DFT results

DFT-LDA predicts that Sc2AlInN4 (I-4m2, no. 119) (m/n superlattice, m = 1, n = 1) has a harmonic average of the effective mass of holes over crystal directions of 0.672 m₀.
DFT (PBE) gives ordered Mg0.5Cd0.5O (Cm, no. 8) (remark: doubtful) a harmonic average of the effective mass of holes over crystal directions of 0.765 m₀.
DFT (PBEsol) predicts that Mg3P2 (Pn-3m) has a harmonic average of the effective mass of holes over crystal directions of 0.612 m₀.
DFT (PBEsol) gives Ga3PAsSb (Imm2, no. 44) (remark: doubtful: the gap is so narrow that the bands may be inverted) a harmonic average of the effective mass of holes over crystal directions of 0.065 m₀.
DFT (PBE) predicts that cubic perovskite barium titanium oxide (remark: doubtful) has a harmonic average of the effective mass of holes over crystal directions of 1.139 m₀.
revPBE gives ordered Sc0.5In0.5N (P3m1, no. 156) (m/n superlattice, m = 4, n = 4) a harmonic average of the effective mass of holes over crystal directions of 1.085 m₀.
DFT (PBE) gives hexagonal yttrium(III) oxide (P-3m1, no. 164) a harmonic average of the effective mass of holes over crystal directions of 0.901 m₀.
GLLB-SC gives ordered Al0.5Ga0.5P (P-4m2, no. 115) (m/n superlattice, m = 4, n = 4) a harmonic average of the effective mass of holes over crystal directions of 0.357 m₀.
DFT-LDA gives KTlPb2I6 (Amm2, no. 38) (m/n superlattice, m = 1, n = 1) a harmonic average of the effective mass of holes over crystal directions of 0.504 m₀ and a max. Γ phonon freq. (computed cell) of 117.2 cm^-1.
DFT-LDA gives Na2BiSbS3Te (Cm, no. 8) (m/n superlattice, m = 1, n = 1) a harmonic average of the effective mass of holes over crystal directions of 0.542 m₀.
DFT-LDA gives InScGaAlO6 (R3, no. 146) (m/n superlattice, m = 1, n = 1) a harmonic average of the effective mass of holes over crystal directions of 1.610 m₀, an isotropic shear modulus μ (Hill approximation) of 91.36 GPa, a Hill-averaged Young's modulus of 240.2 GPa, an elastic stiffness coefficient c11 of 365.5 GPa, an elastic stiffness coefficient c12 of 178.3 GPa and an elastic stiffness coefficient c13 of 136.7 GPa.
DFT (PBEsol) gives wurtzite CdTe (P63mc) a harmonic average of the effective mass of holes over crystal directions of 0.144 m₀. Experiment gives CdTe (F-43m) a hole mass of 0.72 mₑ (of the heavy hole).